Computed values

Task: estimate the r²SCAN result for a Si dangling bond (backed by three Si) near the interface of HfO2 on Si(001) (0.6 Å into the Si from interface 1, the upper (001) face of Si against HfO2) (remark: one site in one model; a nearby site is lower; a lower state of another sort isn't counted; the same calculation in HSE06 failed its lab check).
Answer: disproportionation energy U_eff for 2 D^q → D^(q+1) + D^(q−1), q = 0 0.82 eV

Q: What does RPBE-D3//r2SCAN+rVV10 give for trifluoroacetylacetone (enol) adsorbed on Si(100)-(2×1), with one H on each dimer atom (molecular adsorbate, areal density 0.85 nm⁻²) (remark: not checked against measurements; at best metastable, as a reacted form is lower in r2SCAN+rVV10)?
A: The adsorbate binding energy E$_b$ (more negative = stronger binding) is -0.29 eV.

Task: estimate the harmonic transition-state theory on optB88-vdW//rev-vdW-DF2 result for the conversion of adsorbed MoF$_5$ and adsorbed silicon into adsorbed MoF$_4$ and adsorbed SiF on Mo(110) (remark: the same calculation in rev-vdW-DF2 missed its lab check on barriers).
Answer: log10 of the forward reaction rate per site in s⁻¹ at unit coverages and 200 °C 5.4, log10 of the forward reaction rate per site in s⁻¹ at unit coverages and 300 °C 6.8, log10 of the forward reaction rate per site in s⁻¹ at unit coverages and 400 °C 7.7 and log10 of the reverse rate constant in s⁻¹ at 300 °C, per site at unit coverages -0.7

Task: estimate the scalar-relativistic LDA result for the isolated neutral Ga–Y diatomic system (ΔE = E$_{pair}$ − ΣE_atom, lowest electronic state identified) (remark: not checked against measurements).
Answer: V(r = 2.2 Å) -0.707 eV and V(r = 2.4 Å) -1.684 eV

Task: estimate the LAK on r2SCAN geometries result for an H atom (neighbours In at 1.91 Å (which has 5 O), In at 2.04 Å (5 O); nearest O at 2.49 and 2.52 Å) at an O vacancy holding two H (charge 0; as two H on metals; the missing O was bonded to 2 In and 1 Ga; nearest metals Ga at 1.7 Å, In at 2.0 Å, In at 2.4 Å, Ga at 3.3 Å and Zn at 3.8 Å) in InGaZnO$_4$ (amorphous, low density, 4.75 g/cm³) (remark: such values missed their lab check, which had only other elements; a learned potential made the glass; the sign means little, as η is near 1).
Answer: ²H C_Q 0.033 MHz and quadrupolar asymmetry 0.98

Task: estimate the transition-state theory on RPBE//r2SCAN+rVV10 result for the reaction H2O → OH* + H* (dissociative adsorption) on Ru(0001) clean surface (1.01 nm² slab cell) (remark: r2SCAN+rVV10 missed its lab check on barriers).
Answer: log10 of the reaction rate per free site in s⁻¹ from the gas at 1 Torr and 100 °C -5.5, log10 of the reaction rate per free site in s⁻¹ from the gas at 1 Torr and 200 °C -3.8, log10 of the reaction rate per free site in s⁻¹ from the gas at 1 Torr and 300 °C -2.6 and log10 of the reaction rate per free site in s⁻¹ from the gas at 1 Torr and 400 °C -1.8

Task: estimate the ωB97M-V/SMD//B3LYP-D4 result for the reaction in which water breaks the Si-F bond of aqueous Si(OH)$_3$-F (+3 explicit H2O, pure H2O, associative, not the lowest path found) (remark: this method missed its lab check).
Answer: Gibbs free energy barrier at 25 °C (largest rise from the reactants or any preceding minimum) 78.0 kJ mol⁻¹

Task: estimate the r2SCAN+rVV10 result for a freestanding (111)-oriented cubic Fm-3m HfO$_2$ thin film with a thickness of 3 cation layers (uncovered surfaces, symmetry kept fixed) (remark: not checked against measurements; keeps its phase only while its symmetry is held).
Answer: layer-averaged cation Bader charge (cation layer 1 from the surface, mean of top and bottom) 2.69 e and layer-averaged cation Bader charge (cation layer 2 from the surface, mean of top and bottom) 2.70 e

Q: What does r2SCAN on r2SCAN+rVV10 geometries give for one H2 molecule in low-density SiO$_2$ glass (lowest-energy site in one cell, centered 3.11 Å from the nearest atom of the pristine glass, shortest contact H–O 2.77 Å) (remark: not checked against measurements; the glass is a bond-switching model)?
A: The dissolution energy (referenced to the free gas, negative if favorable) is -0.04 eV.

Task: estimate the r²SCAN result for Si (Fd-3m) doped with 0.781 at.% substitutional C (3.9×10²⁰ cm⁻³) (neutral dopants arranged periodically, fixed undoped r2SCAN cell, without spin-orbit interaction) (remark: not checked against measurements).
Answer: energy shift of the top of the valence band on doping, with the cores of the host atoms lined up 0.001 eV, fraction of spectral weight preserved at the valence band edge 98 %, proportion of the VBM wavefunction residing on C 0.7 %, energy shift of the bottom of the conduction band on doping, with the cores of the host atoms lined up -0.004 eV, Bloch spectral weight of the CB edge 96 % and fraction of the conduction band edge state on carbon 1.2 %

Q: What does r2SCAN+rVV10//rev-vdW-DF2 give for the reaction Ir(acac)3(g) + 9 (CH3)2NNH2(g) → Ir(s) + 9 CH3NCH2(g) + 9 HCN(g) + 6 CO(g) + 39/2 H2(g) (acac: acetylacetonate) (remark: this method missed its lab check, putting depositions too far uphill)?
A: The ΔE$_{elec}$ of reaction is 29.02 eV, the reaction free energy at 200 °C with each gas at 1 bar is -0.04 eV, the reaction free energy at 300 °C with each gas at 1 bar is -4.89 eV and the reaction free energy at 400 °C with each gas at 1 bar is -9.79 eV.

Task: estimate the rev-vdW-DF2 result for Ni$_5$P$_2$ [P6$_3$cm] (remark: has imaginary modes).
Answer: nearest-neighbour Ni-Ni distance 2.422 Å and d$_{min}$(Ni-P) 2.175 Å

Q: What does ωB97X-D3(BJ) give for the gas-phase reaction CH3CH2OH + SiH(NH2)3 → H2 + Si(NH2)3(OCH2CH3) (second reactant: a molecular model of a hydride on nitride; surface modeled: silicon nitride)?
A: The Δ‡S at 298 K and 1 bar (singlet PES, referenced to separated reactants) is -180.2 J/(mol K) and the vibrational zero-point component of Δ‡H on the singlet PES referenced to the separated reactants is -3.1 kJ mol⁻¹.

Task: estimate the HSE06-D3(BJ)//r2SCAN+rVV10 with a ωB97M-V cluster correction result for the etch step (*C)3SiH + OH(g) → (*C)3Si• + H2O(g) (OH• taking H) on H-terminated 4H-SiC(0001) (one H per surface Si atom) (periodic slab with a lateral area of 0.98 nm²) (remark: r2SCAN+rVV10 missed its lab check on barriers; a lower path may exist; no saddle was found; on the hexagonally stacked one of this polytype's two terraces; semilocal DFT tends to lower or remove radicals' barriers).
Answer: overall activation energy (maximum energy rise from any state to any later state, desorption included) 0.12 eV

Q: What does r2SCAN+rVV10//rev-vdW-DF2 give for the reaction Ni(tmeda)* → Ni(CH3N(CH3)CH2CHN(CH3)CH3)* + H* on Ni(111) (tmeda: tetramethylethylenediamine) (remark: the same calculation in rev-vdW-DF2 missed its lab check; the barrier may be too low, as DFT didn't follow the whole path)?
A: The transition-state energy relative to the adsorbed reactant is 1.69 eV.

Task: estimate the r²SCAN result for an In atom (bonded to 5 O; to 6 O without the defect; 3.69 Å from the defect) at interstitial H (charge -1; as a hydroxyl; nearest metals Zn at 2.3 Å, In at 2.4 Å, In at 2.7 Å, In at 2.8 Å and In at 3.0 Å) in amorphous phase of In-Ga-Zn-O with 3:1:2 cation stoichiometry (remark: not checked against measurements; a learned potential made the glass; metals trap two of the electrons, and in HSE06 such forms are almost never as stable as charge +1; includes a lasting rearrangement of the glass; without the cell's charged background, about 0.2 eV higher per unit of positive charge; with the core hole its sign may differ).
Answer: initial-state indium 1s core-electron binding energy minus its mean value in the film without defects 0.52 eV and In 1s BE shift (initial state only, same atom, defective minus pristine) 0.35 eV

Q: What does transition-state theory on rev-vdW-DF2//r2SCAN+rVV10 give for Mo(CO)6 adsorbed on a full inhibitor layer of bis(dimethylamino)dimethylsilane (bound by SiMe2(NMe2)2 + H* → SiC4H12N* + C2H7N; 1.8 per nm²), less one molecule per cell, on a-Al$_2$O$_3$ with an OH site density of 7.2 sites/nm² (lateral cell area: 1.11 nm²) (remark: not checked against measurements; one patch of a glass that a learned potential made; the slab has a lower form; with estimated vibrations)?
A: The Arrhenius activation energy of molecular desorption at 250 °C is 0.52 eV, the log10 of the molecular desorption rate constant in s⁻¹ at 150 °C is 10.2, the log10 of the molecular desorption rate constant in s⁻¹ at 250 °C is 11.4 and the log10 of the molecular desorption rate constant in s⁻¹ at 350 °C is 12.2.

Task: estimate the r²SCAN result for AuGaMg [P$\bar{6}$2m].
Answer: length of lattice vector a 7.355 Å and c-axis lattice parameter 3.398 Å
In experiments on AuGaMg (P-62m), a = 7.368, c = 3.374 Å (296 K, X-ray diffraction).

Task: estimate the r2SCAN+rVV10 result for a surface N atom (bonded to 3 Si; 3.7 Å below the adsorbate-free surface's top heavy atom) beside intact adsorbed Mo(NMe2)4 on non-crystalline Si$_3$N$_4$ functionalized with NH$_2$ at 4.3 groups/nm² and NH at 4.3 groups/nm² (adsorbate coverage of 0.86 per nm²) (remark: one small patch, and a learned potential made the glass; the surface is metastable, as it has a lower form; partly dissociated, with a bond stretched by over 18%; a bond of the surface opens).
Answer: shortest N–Si bond length 1.73 Å and length of the longest nitrogen–silicon bond 1.81 Å

Q: What does LDA on r2SCAN+rVV10 geometries give for a wurtzite GaN (11$\bar{2}$0) slab model (space group P63mc, 10 cation layers, no substrate) (29 Å² surface cell, 3 HF added to each of the top and bottom faces) (remark: not checked against measurements; some molecules are loosely bound and turn easily; sensitive to the arrangement of H)?
A: The absolute vacuum-level difference between the two surfaces is 1.28 eV.

Task: estimate the r2SCAN-D4//PBE0-D3(BJ) result for the gas-phase reaction NiCl2(NHMe2) → NiCl2 + HNMe2 (remark: this method missed its lab check).
Answer: BDE at 298 K 138.5 kJ mol⁻¹

Q: What does rev-vdW-DF2//r2SCAN+rVV10 give for the reaction Mg* + 2 F* + SiH4(g) → Mg vacancy + MgHF(g) + SiH3F(g) at a top Mg atom (originally bonded to 5 F) on MgF$_2$ (110) surface (lateral cell area of 1.58 nm²) (remark: r2SCAN+rVV10 missed its lab check on which materials etch)?
A: The overall reaction energy per atom removed is 5.92 eV.

Q: What does r2SCAN+rVV10 give for a free film of brookite (Pbca) TiO2 (with water at a chemical potential of -1.0 eV from a free molecule's energy at 0 K, from bulk and surface energies alone) (remark: this method missed its lab check; probably wrong, as the bulk phases come out in the wrong order)?
A: The thickness above which it is more stable than the rutile (P42/mnm) phase (at that phase's density) is 8.3 nm.

Q: What does HSE give for the P-H pair (P$_\text{Si}$–H$_\text{i}$) in sinoite (N$_2$OSi$_2$) (charge -1, spin 1/2, about C1 symmetry, nucleus: P with 1 O at 1.63 Å and 1 N at 1.76 Å, part of the defect and with the most spin) (remark: this charge is never the stable one; the isotropic part lacks core polarization)?
A: The ³¹P Fermi contact hyperfine constant is 247 MHz and the ³¹P dipolar HFC A$_{dip}$ (A∥ = A$_{iso}$ + 2A_dip) is 309 MHz.